DFT results

With vdW-DF2, we obtain for Si substituting for Al in In2CrAlO6 (R3) (1 in 4) (remark: doubtful: the moment doesn't fit the electron count, so bands are partly filled on this k-mesh) a calculated widest band gap in the vicinity of the Fermi level of 0.844 eV and a calculated occupied-unoccupied gap of 0.000 eV. Calculations on the Ca(Sr) defect in O2Sr (Cmcm) (1 in 12) with PBE0 yield a calculated widest band gap in the vicinity of the Fermi level of 5.184 eV and a calculated occupied-unoccupied gap of 5.184 eV. Calculations on the F(O) defect (site 2 of 4) in MgO8Ta2Zr (P2) (1 in 16) with DD-PBE0 yield a calculated widest band gap in the vicinity of the Fermi level of 4.020 eV, a calculated occupied-unoccupied gap of 1.822 eV, a net spin magnetisation per cell of 1 μB and a max. atomic spin moment m_s of 0.523 μB. With r²SCAN, we obtain for juangodoyite C2CuNa2O6 a calculated widest band gap in the vicinity of the Fermi level of 2.835 eV and a calculated occupied-unoccupied gap of 1.496 eV. With DSH, we obtain for the neutral F(i) defect in MgTe (R-3m) (28-atom cell) (remark: doubtful: the k-mesh, or the interpolation on it, may be too coarse) a calculated widest band gap in the vicinity of the Fermi level of 2.584 eV. In experiments on undoped MgTe (F-43m), the band gap is 3.6 eV. With TASK, we obtain for LiC2HO2 (P-1) a calculated widest band gap in the vicinity of the Fermi level of 3.988 eV and a calculated occupied-unoccupied gap of 3.988 eV. Calculations on Cu substituting for Pb in Pb2Bi2Se5 (P-3m1) (1 in 8) with vdW-DF-cx yield a calculated widest band gap in the vicinity of the Fermi level of 0.642 eV and a calculated occupied-unoccupied gap of 0.000 eV. Calculations on the Si(P) defect (site 1 of 5) in AlAsGa5P5 (P3m1) (1 in 15) with HSE yield a calculated widest band gap in the vicinity of the Fermi level of 1.558 eV and a calculated occupied-unoccupied gap of 0.000 eV. Calculations on cubic Cl3CsMn with DSH yield a calculated widest band gap in the vicinity of the Fermi level of 6.906 eV, a calculated occupied-unoccupied gap of 6.906 eV and a max. atomic spin moment m_s of 4.704 μB. With HSE, we obtain for the neutral La(Sr) defect in AsLaSSr (R3m) (28-atom cell) a calculated widest band gap in the vicinity of the Fermi level of 1.135 eV and a calculated occupied-unoccupied gap of 0.000 eV. Calculations on Al2Ba2CaP4 (P-1) with GGA-PBEsol yield a calculated widest band gap in the vicinity of the Fermi level of 0.264 eV and a calculated occupied-unoccupied gap of 0.264 eV. Calculations on the I(Se) defect (next to 2 Cu and 3 Sc) in CuScSe2 (P2/m) (1 in 16) with GGA-PBEsol yield a calculated widest band gap in the vicinity of the Fermi level of 0.308 eV and a calculated occupied-unoccupied gap of 0.000 eV. With B1WC, we obtain for Ba8PS15Te4 (Cm) a calculated widest band gap in the vicinity of the Fermi level of 0.972 eV, a calculated occupied-unoccupied gap of 0.972 eV and a max. atomic spin moment m_s of 0.263 μB. Calculations on CdPbSTe (Pmm2) with HSE yield a calculated widest band gap in the vicinity of the Fermi level of 0.346 eV and a calculated occupied-unoccupied gap of 0.346 eV. Calculations on the Pt(Bi) defect (site 2 of 2) in Bi4GeTe7 (P-3m1) (1 in 12) with r²SCAN yield a calculated widest band gap in the vicinity of the Fermi level of 0.331 eV and a calculated occupied-unoccupied gap of 0.000 eV. Experiment gives undoped Bi4GeTe7 (P-3m1) a band gap of 0.21 eV (electrical resistivity). With GAM, we obtain for the Sb(Te) defect in Bi2Cl2STe (P3m1) (11.1% Sb) a calculated widest band gap in the vicinity of the Fermi level of 0.868 eV and a calculated occupied-unoccupied gap of 0.000 eV. With DD-r²SCANH, we obtain for a neutral Na vacancy (3-fold site) in Na3MgHP2O8 (P-1) (45-atom cell) a calculated widest band gap in the vicinity of the Fermi level of 7.151 eV, a calculated occupied-unoccupied gap of 2.017 eV, a net spin magnetisation per cell of 1 μB and a max. atomic spin moment m_s of 0.376 μB. Calculations on Ge5Se5Sn3Te3 (Cm) with HSE yield a calculated widest band gap in the vicinity of the Fermi level of 0.965 eV and a calculated occupied-unoccupied gap of 0.965 eV. With HSE, we obtain for the neutral Cu(i) defect in BaIO6Tl (P312) (27-atom cell) (remark: doubtful: a label or description may not fit the structure that was computed) a calculated widest band gap in the vicinity of the Fermi level of 2.326 eV and a calculated occupied-unoccupied gap of 2.326 eV. With HISS, we obtain for the neutral V(Se) defect (site 3 of 3) in HgSe3TeZn3 (P3m1) (32-atom cell) a calculated widest band gap in the vicinity of the Fermi level of 0.634 eV and a calculated occupied-unoccupied gap of 0.634 eV. With HSE, we obtain for the Fe(Ge) defect in GeNi2O4 (Fd-3m) (1 in 4) a calculated widest band gap in the vicinity of the Fermi level of 2.343 eV, a calculated occupied-unoccupied gap of 0.000 eV, a net spin magnetisation per cell of 20 μB and a max. atomic spin moment m_s of 4.097 μB. With HSE, we obtain for Al4Ga4NP7 (Cm) a calculated widest band gap in the vicinity of the Fermi level of 1.050 eV and a calculated occupied-unoccupied gap of 1.050 eV. Calculations on BaC2 (C2/c) with rMGGAC yield a calculated widest band gap in the vicinity of the Fermi level of 2.437 eV and a calculated occupied-unoccupied gap of 2.437 eV. With r²SCAN+rVV10, we obtain for I substituting for Se (next to 1 Ag, 2 Ga and 1 Mg) in MgAgGaSe3 (Cm) (16.7% I) a calculated widest band gap in the vicinity of the Fermi level of 0.725 eV and a calculated occupied-unoccupied gap of 0.000 eV. With HISS, we obtain for the Li(Cu) defect (4-fold site) in Cu2O5Y2 (Pnma) (1 in 8) (remark: doubtful: a hybrid seldom loses a moment, so this one has probably kept a false state from its start) a calculated widest band gap in the vicinity of the Fermi level of 1.997 eV, a calculated occupied-unoccupied gap of 1.997 eV, a net spin magnetisation per cell of 0.000 μB and a max. atomic spin moment m_s of 0.736 μB. Calculations on ZrSn2O6 (P-31m) with TASK yield a calculated widest band gap in the vicinity of the Fermi level of 4.940 eV and a calculated occupied-unoccupied gap of 4.940 eV. Calculations on the S(O) defect (site 1 of 2) in Mg3O6W (R-3) (4.17% S) with GGA-PBEsol (remark: doubtful: the cell isn't fully relaxed) yield a calculated widest band gap in the vicinity of the Fermi level of 2.504 eV and a calculated occupied-unoccupied gap of 2.504 eV. With LAK, we obtain for M-type LuO4Ta a calculated widest band gap in the vicinity of the Fermi level of 4.829 eV and a calculated occupied-unoccupied gap of 4.829 eV. Calculations on the Hf(La) defect in AgLaSe3Sr (C2/m) (1 in 6) with HSE yield a calculated widest band gap in the vicinity of the Fermi level of 1.517 eV and a calculated occupied-unoccupied gap of 0.000 eV. Calculations on Ga2AlN3 (P31m) with DD-RSH-CAM yield a calculated widest band gap in the vicinity of the Fermi level of 4.579 eV and a calculated occupied-unoccupied gap of 4.579 eV. In the lab, Ga2AlN3 (alloy, P63mc) shows a band gap of 4.09 eV (film, photoluminescence peak). Calculations on the Te(Cl) defect in Cl6Cs2TiTl (R-3) (1 in 18) with HSE (remark: doubtful) yield a calculated widest band gap in the vicinity of the Fermi level of 2.238 eV. Calculations on the Sb(Pt) defect in Cl2PtTe (P2_1/m) (1 in 8) with HSE (remark: doubtful) yield a calculated widest band gap in the vicinity of the Fermi level of 0.770 eV.